{"compound": "triclinic IrPdSe₆", "space_group": "P1̄", "method": "r2SCAN+rVV10", "magnetic moment per atom [μB/atom]": 0.00}
{"compound": "monoclinic NaHS₃", "space_group": "P2₁", "method": "r2SCAN", "mh* (7° from a) [m0]": 1.4, "effective mass of holes in the b direction [m0]": 2.8, "m* of holes at 7° from the normal to (001) [m0]": 14}
{"compound": "Pd6AuZn3", "space_group": "P21/m", "method": "r2SCAN", "DOS(EF) [per eV per atom]": 0.28}
{"compound": "monoclinic W₂GdRbO₈", "space_group": "C2/c", "lab value": "volume 13.53 Å³/atom (293 K, diffraction)", "method": "r2SCAN", "V/N [Å^3/atom]": 13.6}